DFT results

When CuSb (space group Fm$\bar{3}$m, #225) is calculated with r2SCAN, the average volume per atom is 19.5 Å3/atom. We ran PBEsol on Zn$_{2}$TiSi (space group P4/mmm, #123) (remark: without LO-TO splitting) and found that its highest phonon wavenumber at q = 0 (without LO–TO splitting) is 341 cm⁻¹. We ran PBEsol on InAuTe$_{2}$ (space group P1, #1) (-1.6% biaxial strain in the (001) plane) and found that its energy relative to the unstrained structure is 3.101 meV/atom and its mean in-plane stress (negative in compression) is -1.065 GPa. When ordered Ga$_{0.25}$Al$_{0.75}$N (space group R3m, #160) is calculated with LDA, the calculated electronic band gap is 2.97 eV. As measured, Ga0.25Al0.75N (alloy, wurtzite, P63mc) has a band gap of 5.25 eV (film, 300 K, deep-UV photoluminescence). We ran r2SCAN on ScAgCuIn (space group F-43m) (-2% biaxial strain in the (001) plane) and found that its ρ is 7.838 g/cm^3, its average nearest-neighbor distance is 2.837 Å, its shortest Sc–neighbor distance in the first coordination shell is 2.837 Å, its longest Sc bond length in the first coordination shell is 2.837 Å and its out-of-plane strain normal to (001) is 3.235 %. When AgBSe$_{2}$ (space group Cc, #9) (at 8 GPa) is calculated with r2SCAN, the ρ is 6.702 g/cm^3, the average nearest-neighbor distance is 2.143 Å, the shortest Ag–neighbor distance in the first coordination shell is 2.639 Å, the longest Ag bond length in the first coordination shell is 2.734 Å and the volume change is -26.48 %. We ran PET-OMat-S (machine-learned potential) on NiRuTiW (space group Pmmm, #47) and found that its average volume per atom is 14.1 Å3/atom. When CoPt$_{2}$Ni (space group P4/mmm, #123) is calculated with PBEsol, the electronic DOS in a window of about ±0.4 eV centered on the Fermi energy is 1.323 states/eV per atom, the spin polarization ratio near the Fermi energy is -53.59 %, the ω$_{max}$(Γ) of the simulation cell is 257.7 cm⁻¹ and the max. atomic spin moment m$_{s}$ is 1.924 Bohr magnetons.